First-principles data

CdZn3O4 (R3m), -0.8% biaxial strain in the (11-20) plane
functional: HSE06 hybrid DFT
cell parameter a: 3.286 angstrom
lattice constant c: 32.65 angstrom
mass density: 6.030 g/cm^3
average nearest-neighbour interatomic distance: 1.984 angstrom
shortest Cd–neighbor distance in the first coordination shell: 2.132 angstrom
distance from cadmium to the furthest atom in its first coordination sphere: 2.188 angstrom

SrCu2SiSSe3 (P1)
functional: r2SCAN meta-GGA
cell parameter a: 6.055 angstrom
lattice parameter b: 6.156 angstrom
lattice constant c: 6.341 angstrom
mass density: 4.672 g/cm^3
average nearest-neighbour interatomic distance: 2.361 angstrom
shortest Si–neighbor distance in the first coordination shell: 2.150 angstrom

B2PAs (Pmc21)
functional: HSE06 hybrid DFT
cell parameter a: 3.268 angstrom
lattice parameter b: 5.664 angstrom
lattice constant c: 5.416 angstrom
mass density: 4.225 g/cm^3
average nearest-neighbour interatomic distance: 1.980 angstrom
shortest As–neighbor distance in the first coordination shell: 2.042 angstrom

titanium telluride (Ti5Te) (Cmmm), at 16 GPa
functional: DFT (PBEsol)
cell parameter a: 4.234 angstrom
lattice parameter b: 12.31 angstrom
lattice constant c: 3.515 angstrom
mass density: 6.648 g/cm^3
average nearest-neighbour interatomic distance: 2.664 angstrom
shortest Ti–neighbor distance in the first coordination shell: 2.638 angstrom

sodium thallium cadmium telluride (NaTlCdTe2) (C2/m)
functional: DFT (PBEsol)
cell parameter a: 17.50 angstrom
lattice parameter b: 4.769 angstrom
lattice constant c: 8.853 angstrom
mass density: 6.142 g/cm^3
average nearest-neighbour interatomic distance: 2.984 angstrom
conventional unit-cell parameter β: 119.4 °

CuAcTeO6 (P312)
functional: HSE06 hybrid DFT
cell parameter a: 5.157 angstrom
lattice constant c: 5.394 angstrom
mass density: 6.873 g/cm^3
average nearest-neighbour interatomic distance: 1.992 angstrom
shortest O–neighbor distance in the first coordination shell: 1.917 angstrom
distance from oxygen to the furthest atom in its first coordination sphere: 1.981 angstrom

PbGe2Te3 (Cm), +2% isotropic strain within the (001) plane
functional: r2SCAN meta-GGA
cell parameter a: 7.402 angstrom
lattice parameter b: 13.26 angstrom
lattice constant c: 4.519 angstrom
mass density: 6.381 g/cm^3
average nearest-neighbour interatomic distance: 2.846 angstrom
shortest Te–neighbor distance in the first coordination shell: 2.778 angstrom

TiW2Si2C5 (P3m1)
functional: r2SCAN meta-GGA
cell parameter a: 3.143 angstrom
lattice constant c: 13.93 angstrom
mass density: 7.411 g/cm^3
average nearest-neighbour interatomic distance: 1.945 angstrom

calcium telluride (P63/mmc), +0.5% axial strain in the [1-100] direction
functional: r2SCAN meta-GGA
cell parameter a: 4.475 angstrom
lattice constant c: 7.642 angstrom
mass density: 4.216 g/cm^3
average nearest-neighbour interatomic distance: 3.208 angstrom
shortest Te–neighbor distance in the first coordination shell: 3.208 angstrom
distance from tellurium to the furthest atom in its first coordination sphere: 3.213 angstrom
expt.: unstrained CaTe (B1, Fm-3m): density = 4.33 g/cm³

Ba-Pt-Zn-In compound BaPtZnIn (Cm)
functional: r2SCAN meta-GGA
cell parameter a: 7.804 angstrom
lattice parameter b: 4.506 angstrom
lattice constant c: 6.600 angstrom
mass density: 7.981 g/cm^3
average nearest-neighbour interatomic distance: 2.884 angstrom
average distance d_avg from Zn to the 6 nearest atoms: 2.723 angstrom

SnPbSSe (R3m), +1.6% isotropic strain within the (0001) plane
functional: r2SCAN meta-GGA
cell parameter a: 4.304 angstrom
lattice constant c: 40.92 angstrom
mass density: 6.632 g/cm^3
average nearest-neighbour interatomic distance: 2.994 angstrom
shortest Se–neighbor distance in the first coordination shell: 3.019 angstrom
distance from selenium to the furthest atom in its first coordination sphere: 3.082 angstrom

calcium copper phosphide (CaCuP) (P63/mmc)
functional: r2SCAN meta-GGA
cell parameter a: 4.011 angstrom
lattice constant c: 7.892 angstrom
mass density: 4.066 g/cm^3
average nearest-neighbour interatomic distance: 2.558 angstrom
expt.: a = 4.056, c = 7.805 Å (powder XRD)

ordered MgSe0.75Te0.25 (Cm), -0.5% axial strain in the [010] direction
functional: r2SCAN meta-GGA
cell parameter a: 15.83 angstrom
lattice parameter b: 4.292 angstrom
lattice constant c: 7.472 angstrom
mass density: 3.423 g/cm^3
average nearest-neighbour interatomic distance: 2.602 angstrom
shortest Mg–neighbor distance in the first coordination shell: 2.568 angstrom

PbTiO3 (P21/m)
functional: r2SCAN meta-GGA
cell parameter a: 6.208 angstrom
lattice parameter b: 3.847 angstrom
lattice constant c: 6.686 angstrom
mass density: 6.569 g/cm^3
average nearest-neighbour interatomic distance: 1.920 angstrom
conventional unit-cell parameter β: 106.3 °
expt.: PbTiO3 (macedonite, tetragonal, P4mm): density = 7.82 g/cm³ (natural mineral)

potassium niobate (P4mm), +2% axial strain in the [001] direction
functional: r2SCAN meta-GGA
cell parameter a: 3.962 angstrom
lattice constant c: 4.189 angstrom
mass density: 4.545 g/cm^3
average nearest-neighbour interatomic distance: 2.086 angstrom
shortest Nb–neighbor distance in the first coordination shell: 1.831 angstrom
distance from niobium to the furthest atom in its first coordination sphere: 2.358 angstrom
expt.: unstrained KNbO3 (distorted perovskite, Amm2): density = 4.62 g/cm³; unstrained KNbO3 (tetragonal perovskite, P4mm): a = 3.997 Å

ScZn2 (P6/mmm)
functional: r2SCAN meta-GGA
cell parameter a: 4.307 angstrom
lattice constant c: 3.193 angstrom
mass density: 5.688 g/cm^3
average nearest-neighbour interatomic distance: 2.643 angstrom

monoclinic gallium telluride (C2/m), +1.5% axial strain in the [010] direction
functional: r2SCAN+D3(BJ)
cell parameter a: 17.46 angstrom
lattice parameter b: 4.147 angstrom
lattice constant c: 10.54 angstrom
mass density: 5.341 g/cm^3
average nearest-neighbour interatomic distance: 2.541 angstrom
shortest Te–neighbor distance in the first coordination shell: 2.642 angstrom
expt.: GaTe (C2/m): a = 17.404, b = 4.077, c = 10.456 Å (on the paper's own axes); unstrained GaTe (monoclinic, C2/m): density = 5.44 g/cm³

gamma′-AlPt3, -1.5% axial strain in the [111] direction
functional: r2SCAN meta-GGA
cell parameter a: 3.882 angstrom
mass density: 17.38 g/cm^3
average nearest-neighbour interatomic distance: 2.727 angstrom
shortest Pt–neighbor distance in the first coordination shell: 2.727 angstrom
distance from platinum to the furthest atom in its first coordination sphere: 2.763 angstrom
mean lateral strain ε_lat: 0.458 %
expt.: unstrained AlPt3 (Cu3Au type, Pm-3m): a = 3.876 Å; unstrained AlPt3 (phase not stated): density = 17.453 g/cm³ (X-ray)

hexagonal close-packed titanium
functional: DFT (PBEsol)
cell parameter a: 2.902 angstrom
lattice constant c: 4.586 angstrom
mass density: 4.753 g/cm^3
average nearest-neighbour interatomic distance: 2.840 angstrom
average distance d_avg from Ti to the 12 nearest atoms: 2.871 angstrom
expt.: a = 2.95, c = 4.72 Å, density = 4.5 g/cm³ (wire)

BaTeI (Immm)
functional: r2SCAN meta-GGA
cell parameter a: 4.910 angstrom
lattice parameter b: 6.721 angstrom
lattice constant c: 16.30 angstrom
mass density: 4.838 g/cm^3
average nearest-neighbour interatomic distance: 3.273 angstrom

PbSnSi2CGe3 (Cm)
functional: r2SCAN meta-GGA
cell parameter a: 13.26 angstrom
lattice parameter b: 3.932 angstrom
lattice constant c: 6.861 angstrom
mass density: 5.757 g/cm^3
average nearest-neighbour interatomic distance: 2.240 angstrom
conventional unit-cell parameter β: 99.25 °

Ta-W-Ni compound TaW3Ni2 (Fmm2)
functional: r2SCAN meta-GGA
cell parameter a: 4.731 angstrom
lattice parameter b: 8.485 angstrom
lattice constant c: 8.577 angstrom
mass density: 16.40 g/cm^3
average nearest-neighbour interatomic distance: 2.492 angstrom

ZrTaFe2 (P4/mmm)
functional: r2SCAN meta-GGA
cell parameter a: 3.108 angstrom
lattice constant c: 6.320 angstrom
mass density: 10.44 g/cm^3
average nearest-neighbour interatomic distance: 2.675 angstrom

Si2CN4 (Aea2)
functional: r2SCAN meta-GGA
cell parameter a: 5.468 angstrom
lattice parameter b: 13.93 angstrom
lattice constant c: 4.850 angstrom
mass density: 2.234 g/cm^3
average nearest-neighbour interatomic distance: 1.490 angstrom
expt.: a = 5.44, b = 13.58, c = 4.81 Å (powder, diffraction, on the paper's own axes)